First-principles data

compound; space group; system; functional; remark; result; measured
HMnOI; Cmc2_1; -; DFT-PBEsol; -; "harmonic mean of the directional hole effective masses 0.525 mₑ; maximum site-projected spin moment 4.370 Bohr magnetons"; -
Fr2AsOF5; I4mm; 4.5 GPa; DFT-PBEsol; -; harmonic mean of the directional hole effective masses 1.647 mₑ; -
Si2HCl5; P21/c; at 1 GPa; r2SCAN+D3(BJ)-ATM; -; harmonic mean of the directional hole effective masses 2.500 mₑ; -
calcite-type nickel carbonate; -; -; DFT-PBEsol; not the ground state; "harmonic mean of the directional hole effective masses 1.942 mₑ; maximum site-projected spin moment 1.590 Bohr magnetons"; ordered moment = 1.9 μB (for Ni, at 4.5 K, by neutron diffraction, on a powder)